Compound	Space group	Case	Theory	Remark	Phonon-induced electrical resistivity parallel to the basal plane at room temperature [μΩ-cm]	c-axis electron-phonon resistivity at room temperature [μΩ-cm]	λe-ph	Electron mean free path λ (300 K) [nm]	expt.
TiRu2Al	P4/mmm, no. 123	-	r2SCAN meta-GGA	-	12.64	7.838	0.280	10.89	-
MoNb2N3	P-6m2, no. 187	-	r2SCAN meta-GGA	-	51.30	61.15	1.403	4.116	-
silver oxide	P-3m1, no. 164	at the lattice parameters of Ti2O	r2SCAN meta-GGA	-	18.68	16.89	0.374	6.028	-
body-centered cubic vanadium	-	ε_[001] = +0.5%, uniaxial	r2SCAN meta-GGA	doubtful	29.89	30.08	1.836	1.357	unstrained V (Im-3m): resistivity = 19.9 μΩ cm (295 K, ideal, residual resistivity subtracted), resistivity = 19.7 μΩ cm (293 K), electron–phonon coupling constant = 0.59 (empirical value)
HfTaCN	P3m1, no. 156	at the lattice parameters of HfZrCN	DFT (PBEsol)	-	48.58	21.03	0.412	8.211	-
TiTaAl2	I4/mmm, no. 139	-	r2SCAN meta-GGA	-	15.95	17.34	0.369	7.931	-
Ti	Fm-3m	+1.6% biaxial strain in the (111) plane	r2SCAN meta-GGA	-	43.62	44.29	1.179	1.609	unstrained Ti (P63/mmc): resistivity = 45.35 μΩ cm (single crystal, in the basal plane, 273 K), electron–phonon coupling constant = 0.38 (by McMillan's formula, from Tc and Debye temperature, mu* = 0.13); unstrained Ti (hexagonal, P63/mmc): resistivity = 48 μΩ cm (single crystal, along c, 298 K)
AlAg	R-3m, no. 166	-	DFT (PBEsol)	-	6.669	7.975	0.399	12.99	-
TiWN	P3m1, no. 156	at the lattice parameters of TiWC	r2SCAN meta-GGA	-	23.11	17.98	0.554	4.862	-
RuAl	P3m1	-	DFT (PBEsol)	-	27.83	50.67	0.453	4.705	RuAl (Pm-3m): resistivity = 14.3 μΩ cm (polycrystal, 300 K, van der Pauw)
ZrCu	P4/nmm	-	DFT (PBEsol)	-	15.63	19.87	0.377	6.750	ZrCu (amorphous): resistivity = 178 μΩ cm (metallic glass)
Au2InSn	P-6m2, no. 187	at the lattice parameters of Au2AgSn	DFT (PBEsol)	-	9.422	15.35	0.435	11.44	-
In3N2As	P3m1, no. 156	-	DFT (PBEsol)	-	49.77	91.62	0.365	11.56	-
B11 TiAu	P4/nmm, no. 129	-	DFT (PBEsol)	-	12.54	29.82	0.230	9.111	-
IrO2	P42/mnm	-	DFT (PBEsol)	-	6.948	11.32	0.156	16.30	resistivity = 28 μΩ cm (rutile, single crystal, in the basal plane, 300 K, resistivity), resistivity = 49 μΩ cm (rutile, single crystal, along c, 300 K, resistivity)
B2 cobalt aluminide	Pm-3m, no. 221	biaxially strained by +1.6% in the (001) plane	DFT (PBEsol)	-	4.266	4.505	0.071	57.01	unstrained CoAl (Pm-3m): resistivity = 14 μΩ cm (295 K)